DFT results

PuO₂Cl₂ (space group #62) was studied in r2SCAN, where its local magnetic moment on Pu equals 1.61 μB.

Within r2SCAN, PdBiSb (space group #198) is found to have a R at λ = 450 nm of 66 %, a R at λ = 550 nm of 66 %, a R at λ = 633 nm of 67 % and a R at λ = 650 nm of 66 %.

SrLaPd₂Sb₂ (space group #194) was studied in r2SCAN+rVV10, where its partial DOS of Sr 4d states at EF per eV and Sr atom equals 0.14, its partial DOS of La 5d states at EF per eV and La atom equals 0.27, its partial DOS of La 4f states at EF per eV and La atom equals 0.047, its partial DOS of Pd 4d states at EF per eV and Pd atom equals 0.21, its partial DOS of Sb 5s states at EF per eV and Sb atom equals 0.011 and its partial DOS of Sb 5p states at EF per eV and Sb atom equals 0.34.

Al₃CrO₆ (space group #7) was studied in r2SCAN+U, where its zz component of the Cr electric-field-gradient tensor in its principal axis system equals -1.10 ×10²¹ V/m², its chromium electric field gradient (EFG) asymmetry parameter equals 0.18, its magnitude of the Cr quadrupole coupling constant equals 4.00 MHz and its highest pure quadrupole resonance frequency of chromium equals 2.01 MHz.

Within r2SCAN, YFe₇Co₅ (space group #44) is found to have a local magnetic moment on Y of -0.31 μB.

WMoTeSe₃ (space group #156) was studied in r2SCAN+rVV10 shifted to the HSE06 gap, where its n∞ equals 3.67, its high-frequency dielectric constant equals 13.4, its refractive index n (λ = 589 nm) equals 4.23, its birefringence Δn at long wavelengths equals 0.766, its birefringence at a wavelength of 589 nm equals 1.015 and its direct absorption onset at α = 1 μm⁻¹ equals 1.51 eV.

GdBiCu2O2S2 (space group P4mm) was studied in r2SCAN, where its ⟨q_Bader⟩(Gd) equals 2.07 e, its ⟨q_Bader⟩(Bi) equals 1.85 e, its ⟨q_Bader⟩(Cu) equals 0.44 e, its ⟨q_Bader⟩(O) equals -1.30 e and its ⟨q_Bader⟩(S) equals -1.11 e.

Within r2SCAN, La₃Pd₂Zn₂Ge₄ (space group #71) is found to have a R at λ = 450 nm of 50 %, a R at λ = 550 nm of 49 %, a R at λ = 633 nm of 46 % and a R at λ = 650 nm of 45 %.

Within r2SCAN+rVV10 shifted to the HSE06 gap, AlGeBr₅ (space group #9) is found to have a refractive index n for 589 nm light polarised at 58° to the c axis of 2.00, a refractive index at 589 nm for light polarized along b of 2.04 and a refractive index at 589 nm in a direction 31° from the a axis of 2.10.

L21 Rh₂HfIn was studied in r2SCAN, where its net magnetization equals 0.12 μB per atom.

Within r2SCAN+rVV10, C₈H₇N₉O₈ (space group #2) is found to have a distance to the convex hull of 663 meV atom⁻¹, an E_coh per atom of 4.53 eV/atom and a density of 1.83 g/cc.

BaCu₂SnSeS₃ (space group #1) was studied in r2SCAN+rVV10, where its elastic tensor component C11 equals 77.6 GPa, its elastic tensor component C12 equals 29.4 GPa, its elastic tensor component C13 equals 34.9 GPa, its elastic tensor component C22 equals 50.6 GPa, its elastic tensor component C23 equals 25.4 GPa and its elastic tensor component C33 equals 96.4 GPa.

TbAg(C2O4)(SO4)·H2O (space group C2/m) was studied in r2SCAN+rVV10 shifted to the HSE06 gap, where its refractive index at 589 nm for light polarized along b equals 1.66, its refractive index n for 589 nm light polarised at 19° to the c axis equals 1.66 and its refractive index at 589 nm in a direction 45° from the a axis equals 1.80.

Within r2SCAN, BiSc₃N₂ (space group #194) is found to have a width of the energy range where the principal components of Re ε differ in sign of 0.00 eV and a mean imaginary dielectric constant ε₂ due to interband transitions at wavelengths of 800 to 2500 nm of 31.

ZrPd₅Sn (space group #123) was studied in r2SCAN, where its distance between the nearest palladium and tin atoms equals 2.68 Å, its nearest-neighbour spacing d(Pd–Pd) equals 2.80 Å and its distance between the nearest zirconium and palladium atoms equals 2.80 Å.

Within r2SCAN, Sc₃CoGa₂ (space group #62) is found to have a N(EF) of 0.50 per eV per atom.

Within HSE06, InGaUBr₆ (space group #163) is found to have a calculated electronic band gap of 1.93 eV.

KTlTe₅ (space group #8) was studied in r2SCAN+rVV10, where its R at λ = 450 nm equals 50 %, its R at λ = 550 nm equals 48 %, its R at λ = 633 nm equals 49 % and its R at λ = 650 nm equals 50 %.

Pm₂Sm₃PuN₆ (space group #12) was studied in r2SCAN, where its net moment of the non-4f electrons equals 4.42 μB per formula unit, its magnetization excluding 4f moments equals 0.27 T and its percentage spin polarisation at EF without 4f moments equals 61.

Within r2SCAN, VPd₄Zn (space group #123) is found to have a logarithmic volume derivative of the magnetic moment of 1.83 and a K of 165 GPa.

Bi₂Nb₃S₆ (space group #193) was studied in r2SCAN (remark: metallic, and in good metals electrons carry most of the heat), where its K/G equals 2.70, its speed of longitudinal sound waves equals 4.30 km s⁻¹, its transverse acoustic velocity equals 2.14 km s⁻¹, its vm equals 2.40 km s⁻¹, its Debye temperature TD equals 252 K and its minimum lattice contribution to the thermal conductivity equals 0.59 W/mK.

Nb₅Ru₆Cu (space group #71) was studied in r2SCAN, where its Im ε_inter at ħω = 0.5 eV equals 81, its Im ε_inter at ħω = 0.75 eV equals 64, its Im ε_inter at ħω = 1 eV equals 51, its Im ε_inter at ħω = 1.25 eV equals 45, its Im ε_inter at ħω = 1.5 eV equals 36 and its Im ε_inter at ħω = 2 eV equals 34.

Within r2SCAN, Ca₂MgZnN (space group #123) is found to have a calculated electronic band gap of 0.00 eV.

Within HSE06, NaMgInCl₆ (space group #163) is found to have a calculated electronic band gap of 5.20 eV.

RbCmSiS₄ (space group #62) was studied in r2SCAN+rVV10, where its Cm spin moment magnitude (with SOC) equals 6.55 μB.

Within r2SCAN shifted to the HSE06 gap, Sr₂Sn₃O₈ (space group #12) is found to have a n∞ of 1.82, a high-frequency dielectric constant of 3.30, a refractive index n (λ = 589 nm) of 1.84, a birefringence Δn at long wavelengths of 0.042, a birefringence at a wavelength of 589 nm of 0.045 and an Abbe number of 39.

Sr3Al2Si2 (space group Immm) was studied in r2SCAN, where its cell volume per atom equals 28.0 Å³/atom. Experimentally, it has a volume of 26.64 Å³/atom (diffraction).

MnSc2TeO8 (space group Cmmm) was studied in HSE06, where its calculated direct gap Eg^dir equals 2.63 eV and its calculated band gap with SOC equals 2.28 eV.

YAu₂ (space group #139) was studied in r2SCAN, where its position of the reflectivity dip equals 480 nm and its reflectance at the dip equals 42 %.

Within r2SCAN, Sr₂Pd₅Pt₅ (space group #47) is found to have a width of the energy range where the principal components of Re ε differ in sign of 0.00 eV and a mean imaginary dielectric constant ε₂ due to interband transitions at wavelengths of 800 to 2500 nm of 39.

K₃AgHf₃S₈ (space group #166) was studied in r2SCAN shifted to the HSE06 gap, where its ordinary refractive index at 589 nm equals 2.90 and its index of refraction for c-polarized light (589 nm) equals 2.37.

Within r2SCAN, Zr2TiAuN (space group P4/mmm) is found to have a resistivity–mean free path product along the worst axis of 22.8 ×10⁻¹⁶ Ω m².